At the DFT (PBEsol) level, a neutral S vacancy (next to 3 Cu) in a sheet of CuAl2S4 (28-atom cell) shows a density of states within about 0.4 eV of the Fermi energy of 0.270 states/eV per atom.
At the DFT-LDA level, a sheet of SnGe3I8 [R-3m] (3 layers) shows an ionization potential of 5.6 eV.
According to DFT (PBE), cadmium hafnate (CdHfO3) [R32] has a G_VRH of 41.15 GPa, an E_VRH of 112.3 GPa, an elastic modulus C11 of 218.4 GPa, an elastic modulus C12 of 131.7 GPa, an elastic modulus C13 of 89.40 GPa and an elastic modulus C33 of 199.6 GPa.
According to rVV10, an atomically thin sheet of aluminum nitride (AlN) [P-6m2] (thickness of 2 layers) has an energy of cleavage of 0.6 J/m².
At the PBE+D3(BJ) level, Li_Be in beryllium iodide (BeI2) [C2/c] (1/10 substitution) shows an a of 8.367 Å, a b lattice parameter of 11.24 Å, a unit cell dimension c of 5.802 Å, a mean dopant-site bond length (CN = 4) of 2.663 Å and a per-atom volume change ΔV/V0 of -1.462 %.
At the rev-vdW-DF2 level, an atomically thin sheet of zirconium tin sulfide ZrSnS4 [P2/m] (thickness of 4 layers) shows an energy of cleavage of 0.4 J/m².
At the DFT (PBEsol) level, O_i^{0} in NbW3S2Se6 [P1] (24-atom supercell, elemental reference states) (remark: doubtful: it includes the strain energy of another functional's geometry) shows a defect formation energy of -0.3 eV.
At the DFT (PBEsol) level, the (100) facet of indium gallium phosphide In2GaP3 [Imm2] (t_film = 4.0 Å) shows an avg. NN distance rNN of 2.364 Å, a slab thickness between the outermost nuclei of 2.518 Å and a minimum interatomic distance of 2.287 Å.
According to HSE06+D3(BJ), SnSiO4 [Pmn21] has a computed min. direct gap of 3.493 eV.
According to DFT (PBEsol), Ni4GeSi3 [Pm] has a density of states within about 0.4 eV of the Fermi energy of 0.281 states/eV per atom.
At the rev-vdW-DF2 level, P substituting for C (next to 3 Nb and 3 Zr) in ZrNb3C4 [R-3m] (25% P) shows a density of states within about 0.4 eV of the Fermi energy of 0.416 states/eV per atom.
According to DFT (PBEsol), Sn3SiO8 [P2] (remark: doubtful) has a directional harmonic mean hole mass ⟨1/mh*⟩⁻¹ of 2.228 m₀.
At the r2SCAN+D3(BJ) level, γ-gallium(II) selenide shows a volume of 25 Å³ per atom. In the lab, GaSe (P63/mmc) shows a volume of 24.24 Å³/atom (diffraction).
According to SevenNet-l3i5 (machine-learned potential), intermetallic Au3CuSn4 [C2/m] has a G_VRH of 15.60 GPa, an E_VRH of 43.61 GPa, a Poisson's ratio (Voigt–Reuss–Hill average) of 0.398, a polycrystalline longitudinal elastic wave velocity vl of 2.985 km/s, a vt (polycrystal) of 1.229 km/s and a Debye temperature derived from elastic moduli of 146.3 K.
At the DFT (PBEsol) level, V_Pd^{0} (next to 12 Pd) in intermetallic LiPd7 [Fm-3m] (in the palladium-rich limit, using a cell of 32 atoms) shows a defect formation energy of 1.8 eV.
At the r2SCAN meta-GGA level, Si_N in rock-salt indium(III) nitride [Fm-3m] (1/16 substitution) (remark: doubtful) shows a net spin magnetisation per cell of 0.931 μ_B.